First-principles data

Ni$_3$In$_2$PBr [R3m], -1% biaxial strain in the (0001) plane by WC -> calculated band gap 0.0 eV
Ga4Te2SeS, sheet, +1% uniaxial strain along a shortest lattice vector by PBEsol -> calculated smallest direct gap 1.504 eV
Ti$_2$InN MAX phase by PBEsol -> volume 14 Å³ per atom
CaF$_2$ [Pmc2$_1$] by PBE+D3(BJ) -> calculated smallest direct gap 6.824 eV [measured: CaF2 (Fm-3m): smallest direct gap = 12.1 eV (far-UV reflectance)]
WMoS$_4$ [P$\bar{6}$m2], +3% biaxial strain in the (0001) plane by GFN1-xTB (tight binding) (remark: doubtful: it relaxed to a cell whose proportions differ from the given one's by over 8%) -> volume 18 Å³ per atom
SnGeSeTe [R3m], +0.5% biaxial strain in the (11-20) plane by LDA (remark: doubtful) -> hole mass (harmonic mean over directions) 0.175 m_e
Sc$_2$InAlO$_6$ [R3], +2% biaxial strain in the (0001) plane, other dimensions held by mBJ (remark: doubtful) -> hole mass (harmonic mean over directions) 2.132 m_e
Pt$_4$Pd [R$\bar{3}$m], +1.6% biaxial strain in the (0001) plane by SCAN -> calculated band gap 0.0 eV
AgAlTe2 [I-42d], +2.25% biaxial strain in the (001) plane, other dimensions held by PBE -> lowest optical phonon at the zone centre (negative if imaginary) 34.64 cm⁻¹
rock-salt TiN [Fm$\bar{3}$m] by PBE -> density of states within about 0.2 eV of the Fermi level 0.394 states/eV per atom, mean Fermi velocity 7.443 10⁵ m/s
WMoO$_6$ [Cmm2], started as Cmm2 (form 2) by r2SCAN (remark: doubtful: a label or description may not fit the structure that was computed) -> calculated band gap 1.5 eV
AgCuAl$_2$ [P$\bar{6}$m2], +3% biaxial strain in the (10-10) plane by EAM (force field) -> energy relative to the unstrained cell 10.76 meV/atom, mean in-plane stress, positive in tension 3.501 GPa